Simulation summary

compound & space group & observed & method & volume [Å³/atom] \\
\hline
CoPdPt2 & No. 123 & - & MACE-MPA-0 (machine-learned potential) & 14.5 \\
LiC2HO2 & No. 2 & volume 9.79 Å³/atom (120 K, diffraction) & r2SCAN meta-GGA & 9.7 \\